In the lab, unstrained TeO2 (alpha-TeO2 (paratellurite), P41212) shows a smallest direct gap of 3.79 eV (powder, diffuse reflectance spectroscopy). Calculations on α-tellurium(IV) oxide (P4₁2₁2) (-3.6% axial strain along [110] at fixed cross-section) with HSE06@PBE yield a theoretical min. direct gap of 4.020 eV.